Q: What does r2SCAN+rVV10 give for RuAsSe [P21/c]?
A: The compression modulus is 155 GPa.

Task: estimate the r²SCAN result for a (21̄1̄2)-oriented surface of trigonal Hf₆O [P3̄1c].
Answer: specific surface energy 2.12 J m⁻²

Task: estimate the r2SCAN with spin-orbit coupling result for rhombohedral B₆C [R3̄m].
Answer: signed inversion gap at the r2SCAN level (positive if normal, negative if inverted) 0.00 eV

Task: estimate the r2SCAN+rVV10 result for chalcopyrite BeSiAs₂ (temperature: 300).
Answer: r2SCAN BTE lattice thermal conductivity along c at 300 K 129.42 W/mK

Q: What does perturbation theory (r2SCAN) give for tetragonal Ag₂MgGeTe₄ [I4̄2m] (temperature: 300, bands: hse06, carriers: holes, doping: 19)?
A: The high-frequency dielectric constant used as input to AMSET is 10.2.

Task: estimate the r2SCAN+rVV10 result for KScS2 [R-3m].
Answer: magnetic moment 0.00 Bohr magnetons per atom

Task: estimate the HSE result for monoclinic MnCrSe₂ [C2/m].
Answer: calculated band gap Eg 1.51 eV

Q: What does HSE give for tetragonal CuZnAuSiTe₄ [I4̄]?
A: The calculated direct band gap is 0.72 eV.

Q: What does HSE give for triclinic Ta₅Nb₃O₁₂ [P1]?
A: The E_form is -2.50 eV per atom.

Q: What does r²SCAN give for a (210)-oriented surface of monoclinic Mg₂Ge₅N₈ [P2₁/m]?
A: The specific surface energy is 1.70 J m⁻².

Q: What does r2SCAN+rVV10 give for ThRu3C [Pm-3m]?
A: The E_form is -0.31 eV per atom.

Task: estimate the r2SCAN+U result for a (110)-oriented surface of orthorhombic Ni₃V₂O₈ [Cmce].
Answer: specific surface energy 1.06 J m⁻²

Q: What does the Bethe-Salpeter equation (on r2SCAN's bands) give for monoclinic SnWO₄ [C2/c]?
A: The BSE binding energy of the lowest singlet exciton is 0.375 eV, the splitting between the lowest singlet and the lowest bright exciton is 0.000 meV, the E(first non-dark singlet) − E(S1) is 0.000 meV, the total oscillator strength of the lowest bright exciton is 2.33 per nm³, the oscillator strength of the first bright exciton along its strongest polarization direction is 7.0 per nm³ and the ΔEST is 88.3 meV.

Task: estimate the r2SCAN+rVV10 result for a (112̄)-oriented surface of monoclinic PbSn₂GeTe₄ [Cm].
Answer: specific surface energy 0.39 J m⁻²

Task: estimate the HSE result for BaAc2ZnTe5 [I4/mcm].
Answer: calculated band gap Eg 1.24 eV

Q: What does r²SCAN give for Be3Sn2P4Se [I-4m2] (temperature: 300, grain: 20)?
A: The maximum directional lattice thermal conductivity at 300 K from the Boltzmann transport equation with r2SCAN is 42.16 W/mK, the isotopically pure average lattice thermal conductivity at 300 K (r2SCAN, BTE) is 38.65 W/mK, the four-phonon scattering rate of heat-carrying phonons normalized to their total rate at 300 K (Boltzmann equation, r2SCAN functional) is 4.9 %, the phonon mean free path at 50% cumulative lattice thermal conductivity at 300 K (BTE, r2SCAN) is 151.8 nm, the lattice contribution to the thermal conductivity along a at 300 K (Boltzmann transport, r2SCAN functional) is 42.16 W/mK and the BTE-calculated b-direction phonon thermal conductivity κph at 300 K in r2SCAN is 42.16 W/mK.

Task: estimate the r²SCAN result for cubic TbNi₄Au [F4̄3m].
Answer: E_form -0.36 eV per atom

Task: estimate the HSE06 with spin-orbit coupling result for SrAg4Bi2 [R-3m].
Answer: bandgap calculated using HSE06 with SOC 0.00 eV and topological energy gap from the HSE06 hybrid functional 0.00 eV

Q: What does r²SCAN give for hexagonal LiPdSn [P6₃/mmc]?
A: The magnetic moment is 0.00 Bohr magnetons per atom.

Task: estimate the Meep, on r2SCAN result for tetragonal BaLaIr₂Si₆ [P4mm] (gap: HSE06).
Answer: best focus (BF) difference between two pitches on the photomask 7.3 nm and dense-line contrast of the mask 94.1 %

Q: What does Boltzmann equation in r2SCAN, with Mn's mass set to 65.4 give for orthorhombic Zn₂MnO₃ [Cmc2₁] (temperature: 300, mass of: Mn, mass: 65.4)?
A: The r²SCAN BTE mode-averaged phonon linewidth normalized by frequency at 300 K with mass substitution on one element is 0.96 %, the wave-like tunneling fraction of the lattice thermal conductivity at 300 K from the Boltzmann transport equation in r2SCAN with the mass of one element altered is 2.24 %, the 4-phonon to total scattering rate ratio τ_4ph⁻¹/τ_tot⁻¹ for heat-carrying modes with one element's mass rescaled (phonon BTE, r2SCAN, 300 K) is 16.9 % and the κ-weighted median phonon MFP at 300 K with mass substitution on one element (Boltzmann transport, r2SCAN meta-GGA) is 49.6 nm.

Task: estimate the r2SCAN+rVV10 result for rhombohedral CdI [R3̄m].
Answer: magnetic moment 0.00 Bohr magnetons per atom

Q: What does r2SCANh give for AgCuHgZnBr6 [C2]?
A: The calculated direct band gap is 1.98 eV, the mass per unit volume is 5.31 g/cm^3 and the energy above the convex hull of competing phases is 16 meV per atom.

Task: estimate the r²SCAN result for a (0001)-oriented surface of trigonal Ba₂LaAs₂Br [P3̄m1].
Answer: valence band maximum below the vacuum level 4.13 eV

Task: estimate the r²SCAN result for hexagonal FeBe₃Al₂ [P6₃/mmc].
Answer: calculated band gap Eg 0.00 eV

Task: estimate the r²SCAN result for monoclinic HfSnS₃ [P2₁/c].
Answer: volume 23.4 Å³/atom
As measured, HfSnS3 (Pnma) has a volume of 23.42 Å³/atom (diffraction).

Task: estimate the r2SCAN+U result for tetragonal Sr₂CuTaO₆ [I4/m].
Answer: calculated band gap Eg 1.24 eV

Task: estimate the r²SCAN result for InN [Pbam].
Answer: magnetic moment 0.00 Bohr magnetons per atom

Q: What does HSE06+D3 give for BaIn2As2 [P63/mmc]?
A: The volume is 28.7 Å³/atom.

Task: estimate the r2SCAN+rVV10 result for orthorhombic LiAgSc₂S₄ [Imma].
Answer: compression modulus 74 GPa

Task: estimate the r²SCAN result for monoclinic CrNbO₄ [P2/c].
Answer: shear modulus of elasticity 55 GPa and elastic modulus (E) 148 GPa
Experimentally, CrNbO4 (alloy, P42/mnm) has a shear modulus of 100 GPa and a Young's modulus of 253 GPa.

Q: What does r²SCAN give for a (211)-oriented surface of tetragonal MoTc₄BeSi₂ [I4/mcm]?
A: The work function φ is 4.52 eV.